BaSr2Ti3O9 [P4/mmm], -1.5% uniaxial strain along [110]
functional: rigid-ion Morse (force field)
energy relative to the unstrained cell: 2.187 meV/atom
uniaxial stress, positive in tension: -3.861 GPa

CaMg2Sb2 [P-3m1]
functional: MACE-MPA-0+D3(BJ) (machine-learned potential)
shear modulus (Hill average): 27.08 GPa
Young's modulus (Hill average): 67.33 GPa
elastic constant C11: 81.81 GPa
elastic constant C12: 32.13 GPa
elastic constant C13: 23.31 GPa
elastic constant C33: 73.60 GPa

ordered AlP0.25As0.5Sb0.25 [R3m]
functional: GFN1-xTB (tight binding)
lowest optical phonon at the zone centre (negative if imaginary): -25.07 cm⁻¹

CoIn3 [P4_2/mnm]
functional: SevenNet-0 (machine-learned potential)
formation energy: -0.05 eV/atom

TiO2 [Fd-3m]
functional: GGA-PBE
density: 1.788 g/cm³
mean distance to the nearest neighbour: 1.819 Å
lattice constant a: 8.404 Å
mean distance from the Ti site to its 4 nearest neighbours: 1.819 Å
experiment: TiO2 (phase not stated): density = 4.23 g/cm³ (fully dense)

ordered Hf0.25Ti0.75Si [Pmmm], -1% biaxial strain in the (010) plane
functional: PET-MAD-S 1.6 (machine-learned potential)
volume: 15.1 Å³/atom

HfPtS4 [P2/m], -1% biaxial strain in the (100) plane
functional: PBE+D3(BJ)
volume: 19.6 Å³/atom

Mo5N7W2 [P-6m2]
functional: SevenNet-0 (machine-learned potential)
volume: 10.3 Å³/atom

Co7Ge6Zr4 [Im-3m], +1% uniaxial strain along [001], other dimensions held
functional: GGA-PBE
mean distance to the nearest neighbour: 2.523 Å
shortest distance from Zr to its first shell of neighbours: 2.786 Å
longest distance from Zr to its first shell of neighbours: 2.852 Å

HgIn [R-3m]
functional: GGA-PBEsol
density of states within about 0.2 eV of the Fermi level: 0.401 states/eV per atom
mean Fermi velocity: 13.02 10⁵ m/s

ordered InTe0.25Se0.25S0.5 [P3m1], +1.5% biaxial strain in the (0001) plane
functional: MACE-MPA-0+D3(BJ) (machine-learned potential)
energy relative to the unstrained cell: 3.069 meV/atom
mean in-plane stress, positive in tension: 1.064 GPa

h-BN [P63/mmc], +3% uniaxial strain along [1-100]
functional: rev-vdW-DF2
energy relative to the unstrained cell: 19.97 meV/atom
uniaxial stress, positive in tension: 23.81 GPa

Cd2Pb2S5Sn [R3m]
functional: DFT-LDA
calculated band gap: 0.43 eV

ordered In0.5Ga0.5N [Cm]
functional: GGA-PBEsol
shortest distance from N to its first shell of neighbours: 1.929 Å
longest distance from N to its first shell of neighbours: 2.182 Å

PbTe (lead telluride) [Fm-3m], at 4 GPa
functional: DFT-LDA
volume: 30.1 Å³/atom
experiment: PbTe (Fm-3m) at ambient pressure: volume = 33.60 Å³/atom (diffraction)

wurtzite SiGe [P63mc], -2% uniaxial strain along [1-100]
functional: HSE06@PBE
calculated smallest direct gap: 1.006 eV

Ge2SiN4 [Pm]
functional: DFT-LDA
shortest distance from N to its first shell of neighbours: 1.732 Å
longest distance from N to its first shell of neighbours: 1.857 Å

Pb7SiSn2 [R3m]
functional: GGA-PBE
volume: 39.9 Å³/atom

GaIn2P3 [Imm2], +1.6% uniaxial strain along [010]
functional: PET-OMAD-S (machine-learned potential)
volume: 23.7 Å³/atom

Fe5O8Zn [F-43m], +2.4% uniaxial strain along [110], other dimensions held
functional: PET-OMat-S (machine-learned potential)
energy relative to the unstrained cell: 4.890 meV/atom
uniaxial stress, positive in tension: 5.636 GPa

2H-aluminum nitride, -1.6% biaxial strain in the (10-10) plane
functional: r2SCAN+D3(BJ)
remark: without LO-TO splitting
highest zone-center phonon: 767 cm-1
experiment: AlN (F-43m): highest zone-centre phonon = 646 cm⁻¹ (film, infrared spectroscopic ellipsometry)

wurtzite InN [P63mc], +3% uniaxial strain along [0001], other dimensions held
functional: GFN1-xTB (tight binding)
remark: without LO-TO splitting
highest zone-center phonon: 419 cm-1
experiment: InN (F-43m): highest zone-centre phonon = 457 cm⁻¹ (film, Raman scattering)

PbSi6Sn [R3m]
functional: GFN1-xTB (tight binding)
remark: without LO-TO splitting
highest zone-center phonon: 440 cm-1

ordered AlIn0.5Ga0.5O3 [P-6m2]
functional: r2SCAN meta-GGA
calculated smallest direct gap: 2.679 eV